First-principles data

Al9Fe2Y (I41/amd, No. 141) by DFT-r2SCAN → average QTAIM charge of Fe -4.52 e, average QTAIM charge of Al 0.83 e
α-AgSbS2 (C2/c, No. 15), holes by HSE06 with spin–orbit coupling → highest power factor normalised by the relaxation time at room temperature 23 ×10¹⁰ W/(m K² s), highest power factor normalised by the relaxation time at 600 K 39 ×10¹⁰ W/(m K² s), highest power factor normalised by the relaxation time at 900 K 46 ×10¹⁰ W/(m K² s)
B2 CoTi by BEEF-vdW → heat of formation -0.39 eV/atom [observed: formation enthalpy = -82.6 kJ/mol (298 K, direct synthesis calorimetry)]
GaAuLa (C2/m, No. 12), 197Au Mössbauer spectrum by DFT-r2SCAN → QS(Au) 3.44 mm/s, EFG V_zz (Au) 31.5 ×10²¹ V/m², electric field gradient asymmetry η at the gold nucleus 0.44
RhRu2La6 (C2/m, No. 12) by DFT-r2SCAN → EFG V_zz (Ru) -5.55 ×10²¹ V/m², electric field gradient asymmetry η at the ruthenium nucleus 0.10, magnitude of e²qQ/h at the Ru site 61.7 MHz, highest-frequency Ru NQR line 18.5 MHz, EFG V_zz (Rh) -6.52 ×10²¹ V/m², electric field gradient asymmetry η at the rhodium nucleus 0.12
AlCo2Hf2 (Immm, No. 71) by DFT-r2SCAN (remark: The state that began with all its spins parallel has lost its moments, and lies 2.8 meV per spin above this order in r2SCAN, which is far less than parallel spins do in the model. So its spins don't follow the model, and none of these values can be relied on) → AFM ordering temperature (T_N) 65 K, mean-field critical temperature 83 K, Weiss constant θ -73 K, magnon bandwidth 220 meV, spin-wave velocity along the fastest direction 120 km/s
AlOCl (Pmmn, No. 59), holes by HSE06 with spin–orbit coupling → Seebeck coefficient (1e+18 cm⁻³ doping, 300 K) 686 μV K⁻¹, Seebeck coefficient (1e+19 cm⁻³ doping, 300 K) 488 μV K⁻¹, Seebeck coefficient (1e+20 cm⁻³ doping, 300 K) 293 μV K⁻¹, Seebeck coefficient (1e+21 cm⁻³ doping, 300 K) 123 μV K⁻¹
GaInZn3O6 (R3m, No. 160), Va_In defect by DFT-HSE06 → (+1/0) CTL above the VBM 0.71 eV
Zn3MnZr4 (P4/mmm, No. 123) by r2SCAN with spin–orbit coupling → Mn orbital moment for magnetization along the c axis 0.000 μ_B, Mn orbital magnetic moment (spin quantization axis along a) 0.002 μ_B
Li3NaSiO4 (I41/a, No. 88), Va_O defect, site 16f at 0.1 0.41 0.45 by DD-RSH-CAM (remark: further charges may be stable) → (+2/0) CTL above the VBM 5.71 eV, (+2/0) CTL below the CBM 3.52 eV
La12SnSi5 (Immm) by DFT-r2SCAN → EFG V_zz (Sn) 10.4 ×10²¹ V/m², electric field gradient asymmetry η at the tin nucleus 0.24
Pt4NiFe4 (I4/mmm, No. 139) by r2SCAN with spin–orbit coupling → magnetocrystalline anisotropy constant -7.14 MJ/m³, magnetic anisotropy energy (MAE) -1.1 meV per magnetic atom
SrAuAl (P213) by DFT-r2SCAN → EFG V_zz (Au) 34.3 ×10²¹ V/m², electric field gradient asymmetry η at the gold nucleus 0.00
Au2PdSr6 (Pnnm, No. 58), 197Au Mössbauer spectrum by DFT-r2SCAN → QS(Au) 0.52 mm/s, EFG V_zz (Au) 4.75 ×10²¹ V/m², electric field gradient asymmetry η at the gold nucleus 0.39
GaPd5Mn (P4/mmm, No. 123) by r2SCAN with spin–orbit coupling → Mn orbital moment for magnetization along the c axis 0.018 μ_B, Mn orbital magnetic moment (spin quantization axis along a) 0.016 μ_B
SnNb2O6 (C2/c), Nb vacancy, in the growth that favours it most by r2SCAN with HSE06 band edges → ΔE_f(q = -1) with the Fermi energy at the VBM 5.24 eV, ΔE_f(q = -3) with the Fermi energy at the VBM 7.50 eV, ΔE_f(q = -5) with the Fermi energy at the VBM 10.97 eV
Pt7Rh2La3 (R-3m, No. 166) by DFT-r2SCAN → EFG V_zz (Rh) -0.03 ×10²¹ V/m²
cubic perovskite TiSrO3, Zr_Sr defect by DD-RSH-CAM (remark: further charges may be stable; The perfect crystal gains by a distortion that a defect or a carrier set off in another calculation, so it is probably unstable at 0 K, and these numbers are for the undistorted form; this method failed its lab check on such levels) → (+2/+1) CTL below the CBM 0.34 eV
CuSnSbSe3 (P21/m), holes by r2SCAN with spin–orbit coupling (remark: The undoped crystal's own electrons and holes change the coefficient by 10 μV/K or more up to 10¹⁹ per cm³ at 600 K and up to 10²⁰ at 900 K, and the second set's often at heavier doping and lower temperature too. Those values, of which some even have their sign reversed, hang on the gap, and on giving electrons and holes the same relaxation time. r2SCAN usually makes a gap too narrow. HSE06 gives these bands a gap of 0.66 eV) → Seebeck coefficient (1e+18 cm⁻³ doping, 900 K) -14 μV K⁻¹
AuAg2Ba6O (P21/c, No. 14) by DFT-r2SCAN → EFG V_zz (Au) -5.30 ×10²¹ V/m², electric field gradient asymmetry η at the gold nucleus 0.18, magnitude of e²qQ/h at the Au site 70.1 MHz, highest-frequency Au NQR line 35.2 MHz
PdPt5B3 (C2/m) by DFT-r2SCAN → electric field gradient asymmetry η at the palladium nucleus 0.80
alpha-Bi2O3, Sn_Bi defect, site 4e at 0.02 0.18 0.36, in the growth that favours it most by r2SCAN with HSE06 band edges → midgap formation energy 0.98 eV
Cr6MgP4 (P-6m2, No. 187) by r2SCAN with spin–orbit coupling → magnetocrystalline anisotropy constant 0.24 MJ/m³, magnetic anisotropy energy (MAE) 0.038 meV per magnetic atom
Rh2PtSb (P4/mmm) by DFT-r2SCAN → EFG V_zz (Pt) -20.8 ×10²¹ V/m², electric field gradient asymmetry η at the platinum nucleus 0.00
Al2IrRhMn2Ti2 (P-4m2, No. 115), 193Ir Mössbauer spectrum by DFT-r2SCAN → QS(Ir) 0.85 mm/s, EFG V_zz (Ir) 5.45 ×10²¹ V/m², electric field gradient asymmetry η at the iridium nucleus 0.30
Al12IrMg16 (R3m, No. 160), 193Ir Mössbauer spectrum by DFT-r2SCAN → QS(Ir) -0.15 mm/s
SnNpK2Cl8 (P2/m, No. 10) by r2SCAN+rVV10 → d_NN(Np–Cl) 2.59 angstrom, d_NN(Sn–Cl) 2.68 angstrom, d_NN(K–Cl) 2.98 angstrom
skutterudite IrSb3, at 300 K by DFT-r2SCAN → phononic part of the thermal conductivity 17 W m⁻¹ K⁻¹, monoisotopic lattice thermal conductivity 17 W m⁻¹ K⁻¹, lattice thermal conductivity including grain-boundary scattering (100 nm grains) 6.1 W m⁻¹ K⁻¹, lattice thermal diffusivity (D_lat) 11 mm²/s, isochoric heat capacity per unit volume 1.56 MJ/(m³ K), heat-capacity-weighted anharmonic phonon linewidth as a percentage of frequency 0.21 [observed: thermal conductivity = 9 W/(m K) (skutterudite, 300 K)]
hexagonal BaTiO3 (P63/mmc), Gd on Ba's site, site 4f at 1/3 2/3 0.1, in the growth that favours it most by r2SCAN with HSE06 band edges (remark: further charges may be stable; The perfect crystal gains by a distortion that a defect or a carrier set off in another calculation, so it is probably unstable at 0 K, and these numbers are for the undistorted form) → ΔE_f(q = +1) with the Fermi energy at the VBM -2.85 eV
La11Pt4In9 (Cmmm) by DFT-r2SCAN → EFG V_zz (Pt) 39.5 ×10²¹ V/m², electric field gradient asymmetry η at the platinum nucleus 0.47
Sb(0001) on LiTaO3(11−20) (lithium niobate structure) by r2SCAN+rVV10 (remark: this method failed a lab check: a work of adhesion's change between two substrates) → work of separation 0.22 J/m^2, work of adhesion (capped at twice the metal surface energy) 0.22 J/m^2
orthorhombic TiY2O5, Ti_Y defect, site 4c at 0.14 0.25 0.56 by r2SCAN with HSE06 band edges → (0/−1) CTL above the VBM 4.54 eV, (0/−1) CTL below the CBM 0.65 eV